When KZrS2 (R-3m) is calculated with r2SCAN+rVV10, the total magnetic moment per atom is 0.0 μB/atom.

When Ti3CSb (Cmcm) is calculated with r²SCAN, the total magnetic moment per atom is 0.0 μB/atom.

We ran HSE06 on monoclinic CaFeO3 and found that its total magnetic moment per atom is 0.8 μB/atom.

When Hf3SnO8 (P1) is calculated with r²SCAN, the total magnetic moment per atom is 0.0 μB/atom.

When Rb2CeO3 (Cmc21) is calculated with HSE06, the total magnetic moment per atom is 0.0 μB/atom.

When MnFeB2 (Amm2) is calculated with r²SCAN, the total magnetic moment per atom is 1.1 μB/atom. When MnFeB2 (alloy, Pnma) is measured, the saturation moment per atom is 0.6816 μB (magnetometry).

When RhPt5 (C2/m) is calculated with r²SCAN, the total magnetic moment per atom is 0.5 μB/atom.

When Sr2Nb5O9 (P4/mmm) is calculated with PBEsol, the total magnetic moment per atom is 0.0 μB/atom.

We ran r²SCAN on WRu2Zn (Fm-3m) and found that its total magnetic moment per atom is 0.0 μB/atom.

When Na2Sn2O3 (I213) is calculated with r2SCAN+rVV10, the total magnetic moment per atom is 0.0 μB/atom.

When Sc3Sn (P63/mmc) is calculated with r²SCAN, the total magnetic moment per atom is 0.6 μB/atom.

We ran r²SCAN on CoAsS (Pmn21) and found that its total magnetic moment per atom is 0.0 μB/atom.